First-principles data

In the lab, SiAs (C2/m) shows a band gap of 1.45 eV (powder, diffuse reflectance). With DFT-HSE06, we obtain for SiAs (R3̄m) a calculated smallest direct gap of 2.15 eV and a calculated band gap with SOC of 1.06 eV.
With DFT-HSE06, we obtain for the magnesium indium telluride MgIn₂Te₄ (P4̄2m) a calculated band gap of 1.62 eV.
With DFT-r2SCAN, we obtain for the nickel aluminum silicide Ni₆AlSi (P4/mmm) (remark: metallic, and in good metals electrons carry most of the heat) a B/G of 1.96, a longitudinal acoustic velocity of 6.84 km s⁻¹, a speed of sound (transverse waves) of 3.77 km s⁻¹, a vm of 4.20 km s⁻¹, a T_Debye of 568 K and a minimal lattice thermal conductivity (k_min) of 1.6 W/(m·K).
Calculations on the manganese zirconium sulfide MnZr₄S₈ (R3̄m) with DFT-r2SCAN yield an electric field gradient (EFG) Vzz at manganese nuclei of 0.46 ×10²¹ V/m², an asymmetry parameter of the electric field gradient at Mn of 0.32, a Mn quadrupolar coupling constant CQ (absolute value) of 3.71 MHz and a highest Mn NQR frequency of 1.09 MHz.